First-principles data

formula & space group & case & theory & volume [Å³/atom] & observed \\
\hline
tetragonal CdSeMoO$_{6}$ & P$\bar{4}$2$_{1}$m & - & rev-vdW-DF2 & 13.6 & - \\
cubic Sr$_{2}$TiGeO$_{6}$ & Fm$\bar{3}$m & - & DFT-PBE & 11.8 & - \\
InGa3Al2As6 & P3m1 & - & DFT (LDA) & 23.1 & - \\
orthorhombic tridymite (silica) & C222$_{1}$ & -2.4% biaxial strain in the (100) plane & non-SCC DFTB (tight binding) & 13.1 & unstrained SiO2 (C2221): volume 15.08 Å³/atom (diffraction) \\
cubic CuZr & Pm$\bar{3}$m & - & EAM (force field) & 16.2 & - \\
orthorhombic YReOs$_{2}$Si$_{2}$ & Cmmm & at 3 GPa & PET-OMAD-S (machine-learned potential) & 15.8 & - \\
LiTiWO5 & Amm2 & -0.75% uniaxial strain along [001] & CHGNet 0.3.0 (machine-learned potential) & 12.1 & - \\
monoclinic Al$_{2}$B$_{2}$N$_{3}$P & Cm & - & PET-MAD-S 1.6 (machine-learned potential) & 9.8 & - \\
orthorhombic Hf$_{2}$Ni$_{3}$Si$_{4}$ & Cmce & +2% biaxial strain in the (001) plane & DFT (r2SCAN) & 13.6 & - \\
trigonal TiO$_{2}$ (titanium dioxide) & P3$_{1}$21 & - & GFN1-xTB (tight binding) & 17.0 & TiO2 (P42/mnm): volume 10.40 Å³/atom (diffraction) \\
cubic FePtPd$_{2}$ & Fm$\bar{3}$m & at 8 GPa & DFT (r2SCAN) & 14.2 & - \\
TaNb3N4 & C2 & C2 order with 38% unlike pairs & PET-OMat-S (machine-learned potential) & 11.1 & - \\
monoclinic BAl$_{3}$N$_{2}$P$_{2}$ & Pm & - & PET-OMat-S (machine-learned potential) & 13.3 & - \\
orthorhombic ordered SrZr$_{0.5}$Ti$_{0.5}$O$_{3}$ & Pmm2 & - & MACE-MPA-0 (machine-learned potential) & 13.8 & - \\
monoclinic Ca$_{2}$BiTaO$_{6}$ & P2$_{1}$/c & at 16 GPa & DFT-PBE & 12.8 & - \\
monoclinic WTa$_{5}$Cr$_{2}$N$_{8}$ & C2/m & - & MACE-MPA-0 (machine-learned potential) & 10.2 & - \\
monoclinic ordered CuIn$_{0.5}$Al$_{0.5}$O$_{2}$ & C2/m & -1.6% uniaxial strain along [010] & DFT (LDA) & 11.4 & - \\
orthorhombic MnFe$_{2}$Pt$_{2}$Ni$_{7}$ & Pmmm & -1% uniaxial strain along [001] & PET-OMat-S (machine-learned potential) & 12.0 & - \\
B2 AlRu & Pm-3m & - & DFT-PBE & 13.6 & volume 13.39 Å³/atom (diffraction) \\
rutile zinc fluoride & P4$_{2}$/mnm & - & PET-OMAD-S (machine-learned potential) & 11.6 & volume 11.55 Å³/atom (diffraction) \\
rhombohedral PbAl$_{2}$B$_{2}$O$_{7}$ & R32 & - & r²SCAN+rVV10 & 14.0 & - \\
orthorhombic ordered PtGe$_{0.25}$Si$_{0.75}$ & Cmc2$_{1}$ & -1% biaxial strain in the (001) plane & DFT (r2SCAN) & 15.3 & - \\
Al2HfZrSi2 & P-3m1 & - & DFT-PBE & 16.9 & - \\
trigonal Mg$_{2}$ZnS$_{3}$ & P3m1 & - & MACE-MPA-0 (machine-learned potential) & 22.2 & - \\